Task: estimate the PBE result for TiTaRu2 (P4/mmm) (biaxially strained by -0.5% in the (001) plane).
Answer: mean magnitude of the group velocity on the Fermi surface 3.358 10⁵ m/s

Experiment gives SiC (F-43m) a band gap of 2.4 eV (cubic 3C zincblende).
Task: estimate the GW (G0W0@PBE) result for 3C-SiC (F-43m).
Answer: calculated band gap 2.2 eV